Simulation summary

compound  symmetry  case  experiment  method  remark  result
Li$_{2}$Ta$_{4}$O$_{11}$  R$\bar{3}$c  -  -  r2SCAN  -  formation energy per atom -2.98 eV/atom
Y$_{3}$As$_{2}$Te  I4/mmm  -  -  the Boltzmann equation for a metal (on r2SCAN's electron-phonon coupling, with PBEsol's spin-orbit correction)  -  electron MFP at 300 K (r²SCAN, incl. SOC correction if any) 12.0 nm; phonon-limited electrical resistivity at 300 K (r2SCAN, including any spin-orbit correction) 19.95 μΩ cm; line resistivity at 8 nm linewidth and 300 K (square cross-section, r2SCAN with any spin-orbit coupling correction) 41.2 μΩ cm; Drude relaxation time at 300 K (r2SCAN, with any spin-orbit correction) 14.5 fs; resistivity anisotropy ρ$_{max}$/ρ$_{min}$ (r2SCAN, with any spin-orbit correction) 1.10; phonon-limited resistivity at 300 K along the most conductive direction (r2SCAN, with any spin-orbit correction) 19.37 μΩ cm
CaZnGe  P6$_{3}$/mmc  -  -  r2SCAN  -  r2SCAN plasma frequency 2.64 eV; electrical resistivity of a square nanowire 8 nm wide at 300 K (r2SCAN) 92.5 μΩ cm; r2SCAN electron-phonon resistivity at 77 K in the Ziman approximation 11.58 μΩ cm; Drude mean free time of electrons at 300 K from the r2SCAN functional 11.4 fs; phonon-limited TCR at 300 K 0.352 % per K; resistivity ratio of the least conductive to the most conductive direction at the r2SCAN level 1.63
alpha-SrTa$_{2}$O$_{6}$  -  -  band gap 4.4 eV (powder, diffuse-reflection absorption spectroscopy)  G0W0 with spin-orbit coupling  -  calculated bandgap 5.25 eV
Y$_{7}$Rh$_{3}$  P6$_{3}$mc  -  -  r2SCAN  -  modulus of elasticity in shear 23 GPa; elastic modulus (E) 60 GPa
La$_{3}$In$_{4}$Ge  I4/mcm  -  -  r2SCAN+rVV10  -  net magnetization 0.00 μB/atom
Tb$_{5}$Ga$_{2}$Bi$_{2}$  Cmce  -  -  PBEsol  4f moments left out  net magnetization 0.00 μB/atom
TeSe2  P-3m1  (0001) surface  -  r2SCAN+rVV10  -  IP 5.69 eV
NiZnAl$_{4}$  I4$_{1}$/amd  -  -  r2SCAN  -  volumetric mass density 4.01 g/cm³; energy above the lowest-energy combination of other phases 9 meV/atom; cohesive energy 3.68 eV/atom; electronic DOS g(E$_{F}$) 0.30 per eV per atom
PuNi3-type ThFe$_{3}$  -  -  volume 16.27 Å³/atom (diffraction)  r2SCAN  -  average volume per atom 16.4 Å3/atom
TiTaN  P4/nmm  -  -  r2SCAN  -  bulk resistivity at room temperature 33.0 μΩ cm
HfNbAs  Pnma  -  -  r2SCAN  -  average volume per atom 17.9 Å3/atom